Computed values

r2SCAN meta-GGA gives GaAl2P2As [P3m1] (at 2 GPa) a lowest optical phonon at the zone centre (negative if imaginary) of 72.27 cm⁻¹, a mean lattice thermal conductivity at 300 K of 50.26 W/(m K), a lattice thermal conductivity across the c axis at 300 K of 56.15 W/(m K), a lattice thermal conductivity along the c axis at 300 K of 38.49 W/(m K) and a mean lattice thermal conductivity at 300 K with a single isotope of each element of 51.11 W/(m K). GGA-PBEsol predicts that Hf2SiB6 [P6/mmm] has a density of states within about 0.2 eV of the Fermi level of 0.201 states/eV per atom, a shear modulus (Hill average) of 162.7 GPa, a Young's modulus (Hill average) of 384.7 GPa, an elastic constant C11 of 451.3 GPa, an elastic constant C12 of 140.7 GPa and an elastic constant C13 of 90.57 GPa. r2SCAN+D3(BJ) predicts that RbLiI2 [Cmcm] has a mean electronic relative permittivity of 2.959 and a long-wavelength refractive index (mean over directions) of 1.720. r2SCAN meta-GGA gives InGaPBi [P2221] a density of states within about 0.2 eV of the Fermi level of 0.030 states/eV per atom. r2SCAN meta-GGA predicts that Pd7Cd [Fm-3m] (-2.4% uniaxial strain along [110]) has a lowest optical phonon at the zone centre (negative if imaginary) of 86.14 cm⁻¹. r2SCAN meta-GGA gives Al2AsSb [Pmm2] a formation energy of -0.41 eV per atom. GGA-PBEsol gives SrHN [Cmcm] (remark: doubtful) a static dielectric constant of 12.7. AM05 gives ZnCd4S2Se3 [Imm2] a calculated band gap of 0.75 eV. MACE-MPA-0 (machine-learned potential) predicts that Mg3ZnSeTe3 [Pm] has a bulk modulus of 40 GPa. GGA-PBEsol gives c-Zr3N4 [I-43d] (+1% biaxial strain in the (110) plane, other dimensions held) a lowest optical phonon at the zone centre (negative if imaginary) of 129.7 cm⁻¹. PET-OMAD-S (machine-learned potential) gives B2 PdCu [Pm-3m] a volume of 13.0 Å³ per atom. When PdCu (Pm-3m) is measured, the volume is 13.34 Å³/atom (diffraction). GGA-PBEsol gives Zr2ZnAl [I4/mmm] a volume of 18.3 Å³ per atom. SevenNet-0 (machine-learned potential) gives YZnNiSn2 [I-4m2] a formation energy of -0.36 eV per atom. r2SCAN meta-GGA predicts that Ta2CO [P3m1] (on the lattice of Ta2CN) has a resistivity times mean free path, ρλ (along c) of 86.52 10⁻¹⁶ Ω m². GGA-PBEsol gives Ti6PtGa [Pm-3] a density of states within about 0.2 eV of the Fermi level of 1.292 states/eV per atom, a shear modulus (Hill average) of 60.93 GPa, a Young's modulus (Hill average) of 160.4 GPa, an elastic constant C11 of 243.8 GPa, an elastic constant C12 of 96.87 GPa and an elastic constant C44 of 53.77 GPa. SevenNet-l3i5 (machine-learned potential) gives LaRu2B2 [Fddd] a shear modulus (Hill average) of 28.93 GPa, a Young's modulus (Hill average) of 82.09 GPa, a Poisson's ratio (Hill average) of 0.419, a longitudinal speed of sound in a polycrystal of 5.130 km/s, a transverse speed of sound in a polycrystal of 1.917 km/s and an elastic Debye temperature of 260.9 K. Measurements on LaRu2B2 (LaRu2B2-type orthorhombic, F222) find a Debye temperature of 343 K (ceramic, calorimetric, heat capacity).